Simulation summary

| Crystal | Space group | experiment | Method | Remark | Formation energy per atom [eV/atom] |
|---|---|---|---|---|---|
| Cd2SiO4 | #70 | - | rVV10 | - | -1.97 |
| CdI2-type CoBr2 | - | formation enthalpy = -220.9 kJ/mol (C6, 298 K) | r²SCAN+D4 | - | -0.63 |
| PdPb2 | #140 | - | vdW-DF-cx | - | -0.20 |
| cubic Laves phase HoIr2 | - | - | LAK | - | -0.91 |
| LuNi2B2C | #139 | - | r²SCAN | - | -0.55 |
| L21 Mn2VAl | - | - | PBE+D3 | - | -0.34 |
| PbHfO3 | Pbam | - | r²SCAN+D4 | - | -2.81 |
| zinc-blende CdS | - | formation enthalpy = -147.6 kJ/mol (powder, 298 K, oxide melt drop solution calorimetry) | revPBE+D3 | - | -0.62 |
| antifluorite Na2O | - | formation enthalpy = -1.431 eV/atom (298.15 K) | revPBE | - | -1.10 |
| hexagonal perovskite Ba5Ta4O15 | - | - | HSE06, corrected for spin-orbit coupling | - | -3.12 |
| lacunar spinel GaV4Se8 | F-43m | - | rev-vdW-DF2 | - | -0.75 |
| K3Cu3Th2S7 | #63 | - | HSE06, corrected for spin-orbit coupling | - | -1.50 |
| cubic Ag3PO4 | - | formation enthalpy = -990 kJ/mol (cubic, 298 K) | r²SCAN | - | -1.23 |
| dimorphite (As4S3) | - | - | r²SCAN+D3 | - | -0.12 |
| B2 LuIr | - | formation enthalpy = -171 kJ/mol (298 K, high temperature calorimetry) | PET-OMATPES (a learned potential that was trained on r²SCAN), at its own relaxed structure and not DFT's | - | -1.12 |
| ZrB12 | #225 | - | r²SCANh | - | -0.22 |
| K3Nb2AsSe11 | #9 | - | PBE0 | - | -0.83 |
| CsCdAuS2 | #67 | - | HSE06 | - | -0.82 |
| tetragonal LaC2 | I4/mmm | formation enthalpy = -17 kcal/mol, or -0.246 eV/atom (298 K) | vdW-DF2 | - | -0.41 |
| tetragonal TlInTe2 | I4/mcm | - | HSEsol | - | -0.44 |
| Eu3In2P4 | #58 | - | PBEsol | - | -0.91 |
| ZrCl4 | #13 | formation enthalpy = -980.52 kJ/mol (polycrystal, 298.15 K, chlorination calorimetry) | revTPSS | it relaxed far from the starting structure | -1.85 |
| alamosite (PbSiO3) | - | formation enthalpy = -1144.9 kJ/mol (alamosite, 298.15 K) | BLYP | - | -2.25 |
| ZrSi2 | #63 | formation enthalpy = -151 kJ/mol (C49, 298 K) | r²SCAN | - | -0.66 |
| YAu2 | I4/mmm | formation enthalpy = -253.8 kJ/mol (high-temperature direct synthesis calorimetry) | HSE06, corrected for spin-orbit coupling | - | -0.89 |
| Fe2(SeO3)3 | #176 | Fe2(SeO3)3 (phase not stated): formation enthalpy = -1706.2 kJ/mol (298 K) | revPBE+D3 | D3 may have made this false | -0.88 |
| AgTe | #62 | - | MS2 | - | -0.04 |
| In4Te3 | #58 | formation enthalpy = -235.5 kJ/mol (powder, 298.15 K, bomb calorimetry of the reaction with Te to InTe) | revPBE+D3 | - | -0.24 |
| Th3Si2 | #127 | formation enthalpy = -284.9 kJ/mol, or -0.5906 eV/atom (tetragonal, 298 K) | PET-OMATPES (a learned potential that was trained on r²SCAN), at its own relaxed structure and not DFT's | - | -0.68 |
| β-Ga2Se3 | Cc | Ga2Se3 (cubic, F-43m): formation enthalpy = -408.8 kJ/mol, or -0.8474 eV/atom (298 K) | r²SCANh | - | -0.74 |
| CrB-type ZrPd | - | ZrPd (Cm): formation enthalpy = -122.6 kJ/mol (high-temperature mixing calorimetry at 1400 K) | HSE06+D3 | - | -0.75 |
| fluorite-type BaF2 | - | formation enthalpy = -286.9 kcal/mol (single crystal, 298 K) | BLYP | - | -4.03 |